As1 Be1 Na1 (P63/mmc) by PBE => volume 19.1 Å³ per atom; vs lab value: volume 18.85 Å³/atom (diffraction)
Na2CuF4 (P21/c) by PBE+D3 => computed band gap 2.21 eV
Cd6 S5 Se1 (Cm), +1% biaxial strain in the (001) plane by MACE-MPA-0 (machine-learned potential) => energy relative to the unstrained cell 0.941 meV/atom, mean in-plane stress, positive in tension 0.557 GPa
rocksalt lithium fluoride by PBE+D3 => volume 8.0 Å³ per atom; vs lab value: volume 8.17 Å³/atom (diffraction)
Co1 Ge1 Mg1 O4 (Imma), +0.5% biaxial strain in the (010) plane by HSE06 => computed band gap 3.27 eV
I1 K1 Pd1 S6 (P312) by MACE-MPA-0 (machine-learned potential) => elastic constant C44 4.09 GPa
simple cubic Bi (Pm-3m) by MACE-MPA-0 (machine-learned potential) => volume 35.1 Å³ per atom; vs lab value: Bi (R-3m): volume 35.07 Å³/atom (78 K, diffraction)
As1 In2 P1 (I-42d) by LDA => volume 26.2 Å³ per atom